DFT results

crystal, space group, system, theory, result, experiment
Mg5Rh6Ge, "Immm, no. 71", (100) surface plane, DFT (r2SCAN), electron work function 4.30 eV, -
Bi4TeS5, P21/m, -, hybrid DFT (HSE06), calculated band gap Eg 1.55 eV, -
CaMg7Hg8O16, C2/m, -, DFT (PBEsol), enthalpy of formation -1.60 eV per atom, -
ScAlTe3, Cmc21, -, "an optimally tuned hybrid (PBE-based, with a spin-orbit correction)", calculated optimally tuned hybrid-functional separation between the lowest direct gap and the fundamental gap 0.00 eV, -
ZnBe3Te4, "I-42m, no. 121", -, DFT (r2SCAN), volume 24.1 Å³ per atom, -
LaZnGeO, P4/nmm, neutral O vacancy, r2SCAN with the RPA's correction, RPA-corrected E_f(V_O) 4.68 eV, -
Ti2AlGe3, Amm2, (110) surface, r2SCAN+rVV10, surface energy per unit area 1.64 J/m^2, -
PtCu6, "R-3, no. 148", (0001) surface plane, the study of adsorption in HSE06+D4 (starting from r2SCAN's structures), adsorption energy of hydrogen from HSE06 with the D4 dispersion correction -0.51 eV; ΔE_ads(CO) at the HSE06-D4 level -1.76 eV; ΔΔE_ads(H − CO) with the D4-corrected HSE06 hybrid functional 1.25 eV, -
tetragonal spinel cobalt manganite, -, -, DFT (r2SCAN), mass density 5.18 g/cc; energy relative to competing phases -5 meV per atom; cohesive energy of the solid 5.07 eV per atom, -
CaCu6Ge2, P4/mmm, (001) surface, the study of adsorption in HSE06+D4 (starting from r2SCAN's structures), ΔE_ads(COOH) at the HSE06-D4 level -1.55 eV; HSE06-D4 relative adsorption energy ΔΔE_ads(COOH − HCOO) 1.84 eV; ΔE_ads(HCOO) at the HSE06-D4 level -3.39 eV, -
o-trizirconium tetranitride, -, Cu(i), DFT (r2SCAN), relaxation volume of one Cu interstitial 8.2 Å³; ΔM_tot of the cell on adding one Cu atom 0.00 μ_B, -
strontium metagermanate (SrGeO3), "P2_1/c, no. 14", -, DD-RSH-CAM, calculated fundamental gap at the DD-RSH-CAM level 7.22 eV, "SrGeO3 (cubic perovskite, Pm-3m): band gap = 2.8 eV"